Calculated properties

RS-DDH gives a neutral Cs vacancy in Cs2NaInH6 in Fm-3m (40-atom cell) a computed widest gap near the Fermi level of 1.979 eV, a net spin moment of the cell of 1 μB and a largest spin moment on one atom of 0.023 μB.
r2SCAN+rVV10 predicts that the (001) surface of TiV3 in Cmcm (6.3 Å film) has a surface energy of 2.61 J/m2.
vdW-DF3-opt2 predicts that a sheet of RuS has a density of states within about 0.4 eV of the Fermi level of 0.318 states/eV per atom.
PBEsol predicts that DyCoGa<sub>5</sub> in P4/mmm has a density of states within about 0.4 eV of the Fermi level of 0.890 states/eV per atom, a spin polarisation near the Fermi level of -64.90 % and a largest spin moment on one atom of 4.719 μB.
PBEsol predicts that a (11-20)-oriented EuAuAs surface in P6<sub>3</sub>/mmc (slab thickness = 4.4 Å) has a work function of 3.71 eV.
r²SCAN predicts that K<sub>4</sub>Pd<sub>2</sub>TeSe<sub>3</sub> in Cm has a volume of 29.4 Å³/atom.
TASK gives the neutral Vac<sub>S</sub> defect in BaVS<sub>2</sub>O<sub>8</sub> in R-3 (36-atom host supercell) a net spin moment of the cell of 3.001 μB and a largest spin moment on one atom of 1.210 μB.
r²SCAN predicts that SrCuSb in P63/mmc has a shear modulus (Hill average) of 37.63 GPa, a Young's modulus (Hill average) of 91.45 GPa, a Poisson's ratio (Hill average) of 0.215, a longitudinal speed of sound in a polycrystal of 4.232 km/s, a transverse speed of sound in a polycrystal of 2.550 km/s and an elastic Debye temperature of 283.0 K. Measurements on it find a shear modulus of 35 GPa (polycrystal, 99% dense, 295 K, sing-around ultrasonics), a Young's modulus of 85 GPa (polycrystal, 99% dense, 295 K, sing-around ultrasonics), a longitudinal speed of sound of 4.237 km/s (polycrystal, 295 K, ultrasonic pulse), a transverse speed of sound of 2.5 km/s (polycrystal, 295 K, ultrasonic pulse) and a Debye temperature of 279 K (polycrystal, from elastic constants, from room-temperature ultrasonic sound velocities).
mBEEF predicts that a neutral Pt-on-Sn antisite in HfSnPtS6 in P3m1 (36-atom cell) has a computed widest gap near the Fermi level of 1.145 eV and a computed gap between filled and empty levels of 1.145 eV.
HSE06 predicts that a (110)-oriented HfRuSb surface in F-43m (slab thickness = 4.4 Å) has a density of states within about 0.2 eV of the Fermi level of 0.691 states/eV per atom.
N12-SX predicts that a two-dimensional structure of HfSn<sub>4</sub>S<sub>9</sub>Se has an ionization energy of 6.77 eV.
r2SCAN+SOC predicts that a (001)-oriented Ag<sub>2</sub>Zn<sub>3</sub>Ga<sub>2</sub> surface in C2/m (slab thickness = 19.6 Å) (remark: doubtful: it includes the strain energy of another functional's geometry) has a surface energy of 0.68 J/m2.
r²SCAN predicts that TiV2MoSi2 in Pm has an elastic Debye temperature of 391.8 K.
EAM (force field) gives a (110)-oriented TaW<sub>2</sub>Mo surface in Fm-3m (slab thickness = 6.7 Å) a surface energy of 2.33 J/m2.
HSE06 gives the Ru<sub>Zn</sub> defect in chalcopyrite ZnGeP<sub>2</sub> in I-42d (1 in every 8 substituted) (remark: doubtful: it includes the strain energy of another functional's geometry) a substitution energy of 1.31 eV.
r²SCAN predicts that the Fe<sub>Si</sub> defect in Hf<sub>5</sub>Si<sub>3</sub> in P6<sub>3</sub>/mcm (doped with 8.33% iron) has a lattice constant a of 7.854 Å, a lattice constant c of 5.510 Å, a mean distance from the doped site to its 11 nearest neighbours of 2.856 Å and a change in volume per atom of 0.289 %.
r²SCAN gives the neutral V<sub>Mo</sub> defect in ScMo<sub>2</sub>Fe<sub>9</sub> in R-3m (36-atom host supercell) (remark: doubtful) a density of states within about 0.4 eV of the Fermi level of 0.738 states/eV per atom, a spin polarisation near the Fermi level of 5.98 % and a largest spin moment on one atom of 2.478 μB.
HSE06 predicts that InGa3P2Sb2 in P-4m2 has a computed widest gap near the Fermi level of 0.778 eV and a computed gap between filled and empty levels of 0.778 eV.
r2SCAN+D3(BJ)-ATM gives the Ru<sub>Si</sub> defect in Mg<sub>2</sub>SiO<sub>4</sub> in Cmc2<sub>1</sub> (1 in every 6 substituted) a net spin moment of the cell of 2 μB.
rev-vdW-DF2 gives the O<sub>N</sub> defect (site 3 of 6) in ScAl<sub>2</sub>B<sub>3</sub>N<sub>6</sub> in Cm (doped with 5.56% oxygen) a net spin moment of the cell of 0.998 μB and a largest spin moment on one atom of 0.209 μB.
BEEF-vdW gives a (010)-oriented PtAg<sub>3</sub> surface in C2/m (slab thickness = 4.2 Å) a density of states within about 0.2 eV of the Fermi level of 0.462 states/eV per atom.
r²SCAN predicts that the (110) surface of Sc2NiGa in P4/mmm (9.1 Å film) has a mean distance to the nearest neighbour of 2.649 Å, a distance between the film's outermost nuclei of 7.068 Å and a shortest distance between two atoms of 2.495 Å.
PBEsol predicts that the Pt<sub>In</sub> defect in thortveitite-type In<sub>2</sub>Ge<sub>2</sub>O<sub>7</sub> (1 in every 6 substituted) has a net spin moment of the cell of 1 μB and a largest spin moment on one atom of 0.506 μB.
HSE06 predicts that Ti<sub>4</sub>AlGeN<sub>2</sub> in P-6m2 has a density of states within about 0.2 eV of the Fermi level of 0.341 states/eV per atom.